Simulation summary

formula & space group & case & theory & remark & result & measured \\
\hline
MnFePtNi & R3m & - & PBEsol & not the ground state & lattice constant a 2.670 Å; lattice constant c 24.67 Å; density 11.92 g/cm³; mean distance to the nearest neighbour 2.510 Å; shortest distance between two atoms 2.421 Å & - \\
MoSiC₂ & P6₃mc & neutral missing Si atom, cell size N_atoms = 32 & PBE & - & density of states within about 0.4 eV of the Fermi level 0.399 states/eV per atom & - \\
cochromite (CoCr₂O₄) & - & neutral missing Cr atom, 28-atom cell, μi = μi(pure element) & PBEsol & - & defect formation energy 2.05 eV & - \\
VTaSe₄ & P6̄m2 & biaxially strained by -0.8% in the (0001) plane & PBE & - & density of states within about 0.4 eV of the Fermi level 0.543 states/eV per atom; spin polarisation near the Fermi level -14.44 %; largest spin moment on one atom 1.139 μB & - \\
LaNiSi2 & Cmcm & (001) surface, 4.1 Å film & r²SCAN+rVV10 & - & calculated band gap 0.00 eV & - \\
zinc-blende SnGe & - & (110)-oriented surface, H-passivated thin film, t = 10.8 Å & LDA+SOC & doubtful: it includes the strain energy of another functional's geometry & surface energy relative to the bulk and H2 molecules 0.402 J/m² & - \\
In2GaP3 & I-4m2 & (100) surface, 4.0 Å film & HSE06@PBE & - & electron affinity 3.48 eV & - \\
2H-GaP & - & (112̄0)-oriented surface, 7.8 Å thick film & HSE06@PBE & - & electron affinity 3.54 eV & GaP (cubic, F-43m): electron affinity 4 eV \\
AgHg3Li12 & Pm-3m & - & PBE & doubtful & energy of mixing from HgLi3 and AgLi3 in the Fm-3m structure 3.141 meV/atom & - \\
fcc Ni & - & (111)-oriented surface, 8.0 Å thick film & LDA & - & net moment 0.66 μB per atom & - \\
ZrTi₃Ge₄Si₄ & C222 & - & AM05 & - & density of states within about 0.4 eV of the Fermi level 0.358 states/eV per atom & - \\
NbWS2Se2 & - & neutral Se-on-S antisite (next to 1 Nb and 2 W) in a sheet, 36-atom cell, from the pure elements & MACE-MPA-0 (machine-learned potential) & - & defect formation energy 0.23 eV & - \\
BaScO₂I & C2/c & substitutional Se impurity at the I site, 1 of 6 replaced & PBEsol & - & substitution energy 2.35 eV & - \\
HfTiN2 & P-6m2 & neutral Hf vacancy, 36-atom cell & LDA & - & density of states within about 0.4 eV of the Fermi level 0.293 states/eV per atom & - \\
Co & Im3̄m & - & PBEsol & - & density of states within about 0.4 eV of the Fermi level 1.443 states/eV per atom; spin polarisation near the Fermi level -77.59 %; largest spin moment on one atom 1.713 μB & Co (Im-3m): ordered moment 1.7 μB (film, for Co) \\
RuFe & Pm3̄m & - & PBE & - & volume 13.0 Å³ per atom & - \\